DFT results

## Fe3Pt [P-4m2]
GGA-PBEsol results
density ρ: 12.57 g/cm3
mean distance to the closest neighbouring atom: 2.533 Å
cell parameter a: 3.678 Å
c-axis lattice parameter: 3.542 Å
⟨dNN⟩ (Fe site, 12-fold coordination): 2.569 Å

## WHfSSe3 [P3m1]
r2SCAN+D3(BJ) results
density ρ: 7.979 g/cm3
mean distance to the closest neighbouring atom: 2.558 Å
cell parameter a: 3.441 Å
c-axis lattice parameter: 12.81 Å
⟨dNN⟩ (Hf site, 6-fold coordination): 2.577 Å

## RuIrNi [P3m1]
GGA-PBE results
density ρ: 14.68 g/cm3
mean distance to the closest neighbouring atom: 2.608 Å
cell parameter a: 2.681 Å
c-axis lattice parameter: 6.397 Å
⟨dNN⟩ (Ir site, 12-fold coordination): 2.669 Å

## Ag3Bi [P-6m2]
LDA results
density ρ: 11.26 g/cm3
mean distance to the closest neighbouring atom: 2.843 Å
cell parameter a: 3.149 Å
c-axis lattice parameter: 9.145 Å
minimum distance from Bi to any other atom: 3.087 Å

## IrCu2NiAl4 [Pmm2]
GGA-PBEsol results
density ρ: 7.886 g/cm3
mean distance to the closest neighbouring atom: 2.519 Å
cell parameter a: 2.947 Å
lattice constant b: 4.161 Å
c-axis lattice parameter: 8.342 Å
⟨dNN⟩ (Cu site, 8-fold coordination): 2.563 Å

## Cd3SSe2 [Immm]
GGA-PBEsol results
density ρ: 6.844 g/cm3
mean distance to the closest neighbouring atom: 2.740 Å
cell parameter a: 3.909 Å
lattice constant b: 5.556 Å
c-axis lattice parameter: 11.78 Å
⟨dNN⟩ (Cd site, 6-fold coordination): 2.774 Å

## YPb2PS6 [Fm-3m]
GGA-PBEsol results
density ρ: 5.567 g/cm3
mean distance to the closest neighbouring atom: 2.471 Å
cell parameter a: 9.535 Å
⟨dNN⟩ (Y site, 6-fold coordination): 2.569 Å

## TiW2B6 [R-3m]
GGA-PBE results
density ρ: 10.13 g/cm3
mean distance to the closest neighbouring atom: 1.947 Å
cell parameter a: 5.266 Å
c-axis lattice parameter: 9.831 Å
⟨dNN⟩ (W site, 12-fold coordination): 2.400 Å

## Na2MnCl4 [Pbam], spins alternating (010) planes
GGA-PBE results
density ρ: 2.496 g/cm3
mean distance to the closest neighbouring atom: 2.619 Å
experimental value: Na2MnCl4 (Sr2PbO4 type, Pbam): density = 2.53 g/cm³ (single crystal, flotation in toluene)

## ZrTaNb4N6 [P3m1]
GGA-PBE results
density ρ: 9.162 g/cm3
mean distance to the closest neighbouring atom: 2.211 Å
cell parameter a: 3.149 Å
c-axis lattice parameter: 15.36 Å
⟨dNN⟩ (Zr site, 6-fold coordination): 2.279 Å

## MgZn2O3 [C2]
GGA-PBE results
density ρ: 4.566 g/cm3
mean distance to the closest neighbouring atom: 1.991 Å
cell parameter a: 10.30 Å
lattice constant b: 4.628 Å
c-axis lattice parameter: 6.523 Å
interaxial angle β in the conventional cell: 108.1 °

## Ag2LiScCl6 [Fm-3m]
r²SCAN results
density ρ: 3.474 g/cm3
mean distance to the closest neighbouring atom: 2.622 Å
cell parameter a: 9.720 Å
⟨dNN⟩ (Ag site, 12-fold coordination): 3.437 Å

## Lu2GaAlS5O [Cm]
GGA-PBEsol results
density ρ: 5.334 g/cm3
mean distance to the closest neighbouring atom: 2.283 Å
cell parameter a: 15.10 Å
lattice constant b: 3.562 Å
c-axis lattice parameter: 7.501 Å
interaxial angle β in the conventional cell: 106.0 °

## HgCo2O3 [Cm]
GGA-PBE results
density ρ: 7.084 g/cm3
mean distance to the closest neighbouring atom: 1.940 Å
cell parameter a: 11.74 Å
lattice constant b: 3.357 Å
c-axis lattice parameter: 8.872 Å
interaxial angle β in the conventional cell: 100.7 °

## YGaN2 [P4/mmm]
GGA-PBE results
density ρ: 6.018 g/cm3
mean distance to the closest neighbouring atom: 2.331 Å
cell parameter a: 3.324 Å
c-axis lattice parameter: 4.662 Å
⟨dNN⟩ (Ga site, 6-fold coordination): 2.344 Å

## Pb2SnZr3O9 [P4/mmm]
GGA-PBEsol results
density ρ: 7.435 g/cm3
mean distance to the closest neighbouring atom: 2.238 Å
cell parameter a: 4.137 Å
c-axis lattice parameter: 12.41 Å
⟨dNN⟩ (Zr site, 6-fold coordination): 2.068 Å

## A15 Mo3Ga [Pm-3n], +2% biaxial strain in the (001) plane
GGA-PBE results
density ρ: 9.421 g/cm3
mean distance to the closest neighbouring atom: 2.565 Å
minimum first-shell coordination distance d_min of Ga: 2.766 Å
longest Ga–neighbour distance in the first coordination sphere: 2.829 Å
relative change in the (001) interplanar spacing: -1.142 %

## VMoSe4 [P-6m2]
rev-vdW-DF2 results
density ρ: 6.319 g/cm3
mean distance to the closest neighbouring atom: 2.516 Å
cell parameter a: 3.311 Å
c-axis lattice parameter: 12.81 Å
⟨dNN⟩ (V site, 6-fold coordination): 2.491 Å

## iron platinum [Imm2]
GGA-PBEsol results
density ρ: 15.51 g/cm3
mean distance to the closest neighbouring atom: 2.623 Å
cell parameter a: 3.773 Å
lattice constant b: 3.778 Å
c-axis lattice parameter: 15.07 Å
⟨dNN⟩ (Fe site, 12-fold coordination): 2.657 Å
experimental value: FePt (P4/mmm): density = 15.5 g/cm³ (equiatomic permanent-magnet alloy)

## Mg2AlTaO6 [P4/mmm]
GGA-PBE results
density ρ: 5.125 g/cm3
mean distance to the closest neighbouring atom: 1.997 Å
cell parameter a: 3.847 Å
c-axis lattice parameter: 7.718 Å
⟨dNN⟩ (Mg site, 12-fold coordination): 2.708 Å

## Ba2Pb [Pnma]
GGA-PBE results
density ρ: 5.752 g/cm3
mean distance to the closest neighbouring atom: 3.584 Å
cell parameter a: 8.889 Å
lattice constant b: 5.784 Å
c-axis lattice parameter: 10.82 Å
⟨dNN⟩ (Pb site, 9-fold coordination): 3.805 Å
experimental value: a = 8.651, b = 5.691, c = 10.618 Å (diffraction, on the paper's own axes)

## Cu7In3 [C2]
GGA-PBE results
density ρ: 8.648 g/cm3
mean distance to the closest neighbouring atom: 2.657 Å
cell parameter a: 9.372 Å
lattice constant b: 4.816 Å
c-axis lattice parameter: 7.331 Å
interaxial angle β in the conventional cell: 113.7 °

## Co3Pd [C2/m]
GGA-PBE results
density ρ: 9.624 g/cm3
mean distance to the closest neighbouring atom: 2.497 Å
cell parameter a: 8.528 Å
lattice constant b: 2.610 Å
c-axis lattice parameter: 4.477 Å
interaxial angle β in the conventional cell: 101.3 °

## PbSiBi2 [R3m]
rVV10 results
density ρ: 7.730 g/cm3
mean distance to the closest neighbouring atom: 2.893 Å
cell parameter a: 4.003 Å
c-axis lattice parameter: 30.33 Å
avg. 1NN shell distance (Bi site): 2.721 Å